r²SCAN+D3(BJ) run on Hf2TiS4Se2 [Cm], +0.5% biaxial strain in the (001) plane finished: volume = 22.3 Å³/atom
r²SCAN+D3(BJ) run on cubic InSnSb [F-43m] finished: volume = 30.2 Å³/atom
BEEF-vdW run on hexagonal Ru9Ir [P-6m2] finished: volume = 14.0 Å³/atom
r2SCAN run on monoclinic Ba6Au3Sb2As [C2/m], C2/m site ordering finished: volume = 34.1 Å³/atom
PBEsol run on tetragonal Ru4FeGa5 [P4/mmm] finished: volume = 13.1 Å³/atom
HSE06 run on PdNi7 [P-6m2] (remark: doubtful: the cell isn't fully relaxed) finished: volume = 12.4 Å³/atom
PBEsol run on cubic Sr2ScAuO6 [Fm-3m], at 6 GPa finished: volume = 12.3 Å³/atom
MACE-MPA-0+D3(BJ) (machine-learned potential) run on trigonal In4Ga2Te3Se3 [P3m1], at 4 GPa finished: volume = 27.4 Å³/atom
r2SCAN run on rock-salt indium mononitride [Fm-3m] finished: volume = 12.6 Å³/atom [lab value: InN (P63mc): volume 15.39 Å³/atom (diffraction)]
SevenNet-l3i5 (machine-learned potential) run on orthorhombic MgCu2ZnO4 [Pmm2], 33% unlike-species pairs, Pmm2 ordering finished: volume = 11.4 Å³/atom
CHGNet 0.3.0 (machine-learned potential) run on tetragonal SiZrTi2O8 [P422] finished: volume = 9.9 Å³/atom
PBEsol run on NbCd3 [Pm-3m] finished: volume = 19.0 Å³/atom [lab value: volume 18.72 Å³/atom (diffraction)]
r²SCAN+D3(BJ) run on C18H22As2O4 [P-1] finished: volume = 9.9 Å³/atom
PBEsol run on trigonal Mg8SSe7 [P3m1] finished: volume = 25.7 Å³/atom
PET-OMat-S (machine-learned potential) run on orthorhombic MgSn2HgSe4 [Cmmm] finished: volume = 25.4 Å³/atom
HSE06+D3(BJ) run on hexagonal SnNbMo2S8 [P-6m2] finished: volume = 18.0 Å³/atom
PET-OMat-S (machine-learned potential) run on hexagonal Ag2PbGeO4 [P-6m2] finished: volume = 16.6 Å³/atom
PBEsol run on triclinic In2SnGeTe4 [P-1], P-1 site ordering finished: volume = 28.8 Å³/atom
PET-MAD-S 1.6 (machine-learned potential) run on tetragonal Al8Sn [I4/mmm] finished: volume = 17.1 Å³/atom
r²SCAN-L run on trigonal Cr6O [P-31m] finished: volume = 10.8 Å³/atom
PET-OMat-S (machine-learned potential) run on trigonal ScHfTaO6 [P-31c], ε_biax = -0.75% in the (0001) plane finished: volume = 12.3 Å³/atom
PBEsol run on Mg2Ge2As3P [C2] finished: volume = 24.0 Å³/atom
PBEsol run on tetragonal CrPt2 [I4/mmm] finished: volume = 14.0 Å³/atom
r2SCAN run on monoclinic MoRu2 [C2/m] finished: volume = 14.2 Å³/atom
PBEsol run on PdCu4Ag [F-43m] finished: volume = 12.9 Å³/atom
HSE06 run on monoclinic FrK2AgAu2As2 [C2/m] finished: volume = 30.2 Å³/atom
r2SCAN run on tetragonal CsKTl2Se4 [I422], 33% unlike-species pairs, I422 ordering finished: volume = 32.3 Å³/atom
r2SCAN run on monoclinic Ru3CoCu6Al2 [Cm] finished: volume = 12.4 Å³/atom
MACE-MPA-0 (machine-learned potential) run on Sc5RhPd4 [P4/mmm], -2% biaxial strain in the (100) plane finished: volume = 17.6 Å³/atom
PBEsol run on TiB [Pnma] finished: volume = 10.4 Å³/atom [lab value: volume 10.67 Å³/atom (diffraction)]
r²SCAN+rVV10 run on tetragonal Rh2CuAl4 [I4/mmm] finished: volume = 14.1 Å³/atom
revTPSS run on YAl2GaN4 [Cmmm] finished: volume = 10.4 Å³/atom